Computed values

Be2PH in R-3m by r2SCAN meta-GGA → atomic volume 12.1 A^3/atom
hexagonal manganese monoxide in #194, transition: Néel by r2SCAN+U fit to orders → Curie-Weiss temperature from energy mapping -512 K, width of the magnon spectrum from mapping the energies of magnetic orders onto a spin model 35 meV, spin-wave velocity (total-energy mapping) 12.9 km s⁻¹ [experiment: MnO (fcc, Fm-3m): Curie-Weiss temperature = -610 K]
orthorhombic KO3Rb5 in #38 by r2SCAN meta-GGA → magnetic moment per atom 0.00 μB per atom
Mn2NiBe in P4mm by r2SCAN+rVV10 → density 6.55 g/cm^3, E_coh per atom 4.08 eV per atom, DOS at the Fermi level 0.559 per eV per atom
cubic AuScSi in #216 by r2SCAN+rVV10 → bulk modulus 120 GPa
tetragonal thallium gallium diselenide in #119 by r2SCAN meta-GGA → density 6.81 g/cm^3, E_compound − E_competing phases 59 meV/atom, E_coh per atom 3.13 eV per atom [experiment: TlGaSe2 (C2/c): density = 6.4 g/cm³]
chalcopyrite AgAlSe2 in I-42d by r2SCAN meta-GGA → atomic volume 24.6 A^3/atom [experiment: volume = 23.83 Å³/atom (diffraction)]
rhombohedral C6Hf2Ti7 in #148 by the learned potential PET-MAD, at its own relaxed structure and not DFT's → MLIP-relaxed volume 12.80 A^3/atom, MLIP formation energy (MLIP-relaxed structures) -0.852 eV per atom, MLIP energy above competing phases (MLIP-relaxed structures) 59 meV/atom